We ran r2SCAN+rVV10 on D03 Ni$_3$Sb and found that its volume is 12.5 Å³/atom. In the lab, Ni3Sb (Pmmn) shows a volume of 13.02 Å³/atom (diffraction).
We ran DFT (r2SCAN) on Os9 Re1 (space group R3m) and found that its volume is 14.1 Å³/atom.
When O6 Ta1 Tl1 W1 (space group Ima2) is calculated with hybrid DFT (HSE06), the volume is 15.7 Å³/atom.
When Ir2 Na9 O9 (space group P-1) is calculated with DFT (r2SCAN), the volume is 13.5 Å³/atom.
We ran DFT (PBE) on Mg2Hf7Os3Rh6 (space group P-3m1) and found that its volume is 17.0 Å³/atom.
When In1 Li5 Te4 (space group I-4) is calculated with HSEsol, the volume is 28.0 Å³/atom.
When Ag1 Cu1 F5 (space group P-1) is calculated with DFT (r2SCAN), the volume is 13.2 Å³/atom.
We ran DFT (r2SCAN) on N6 S4 U5 (space group I4/mmm) and found that its volume is 15.1 Å³/atom.
When NaLiCr2F6 (space group Pc) is calculated with DFT (r2SCAN), the volume is 12.3 Å³/atom.
When NaLiAl2Te4 (space group I-42m) is calculated with HSEsol, the volume is 31.2 Å³/atom.
We ran DFT (r2SCAN) on Zr2Ir2PbBi (space group P-4m2) and found that its volume is 22.3 Å³/atom.
We ran DFT (r2SCAN) on B1 C2 Li1 (space group C2/m) and found that its volume is 8.3 Å³/atom.
We ran DFT (r2SCAN) on As1 Ge3 La5 (space group P6$_3$/mcm) and found that its volume is 29.8 Å³/atom.
We ran DFT (r2SCAN) on Co1 Ga1 Ni5 (space group Cm) and found that its volume is 10.9 Å³/atom.
We ran DFT (PBE) on 1T-TaSe$_2$ and found that its volume is 24.4 Å³/atom. As measured, TaSe2 (P63/mmc) has a volume of 21.75 Å³/atom (diffraction).
When Ir1 Ni1 O6 Sr3 (space group R-3c) is calculated with DFT (r2SCAN), the volume is 13.4 Å³/atom.
We ran DFT (PBE) on H1 O2 Y1 (space group Pca2$_1$) and found that its volume is 10.9 Å³/atom.
When As1 Fe2 N1 Na1 (space group Cmcm) is calculated with DFT (r2SCAN), the volume is 14.6 Å³/atom.
We ran r2SCAN+U+rVV10 on Ba1 Co2 O3 (space group Imm2) and found that its volume is 14.4 Å³/atom.
We ran DFT (PBEsol) on Cu1 S8 V4 (space group F-43m) and found that its volume is 16.1 Å³/atom.
We ran DFT (r2SCAN) on In1 Na1 Sn3 (space group P2/m) and found that its volume is 31.8 Å³/atom.
We ran DFT (r2SCAN) on ZnMoO4 (space group P3121) and found that its volume is 17.7 Å³/atom. As measured, ZnMoO4 (P-1) has a volume of 14.27 Å³/atom (diffraction).
We ran r2SCAN+U on Cl6 Co2 Pd1 (space group P-3m1) and found that its volume is 22.6 Å³/atom.
We ran DFT (r2SCAN) on Gd2TeS2 (space group Immm) and found that its volume is 31.4 Å³/atom.
When Ag1 Lu1 Te2 (space group P3m1) is calculated with r2SCAN+rVV10, the volume is 30.3 Å³/atom.
When F5 O1 V2 (space group P4cc) is calculated with r2SCAN+rVV10, the volume is 13.2 Å³/atom.
We ran DFT (PBE) on Cr2 F5 (space group P-1) and found that its volume is 14.5 Å³/atom. Experimentally, Cr2 F5 (C2/c) has a volume of 12.87 Å³/atom (diffraction).
When KFeBO4 (space group C2) is calculated with r2SCAN+U, the volume is 14.6 Å³/atom.
When B2 Co1 Ta2 (space group P4/mbm) is calculated with DFT (PBE), the volume is 11.2 Å³/atom.
We ran DFT (r2SCAN) on Zr2CrH6 (space group I4/mmm) (no spin) and found that its volume is 7.9 Å³/atom.
We ran DFT (r2SCAN) on Th4ZnAl3 (space group Pm) and found that its volume is 26.4 Å³/atom.
When Y4B7C9 (space group Pm) is calculated with DFT (PBE), the volume is 10.4 Å³/atom.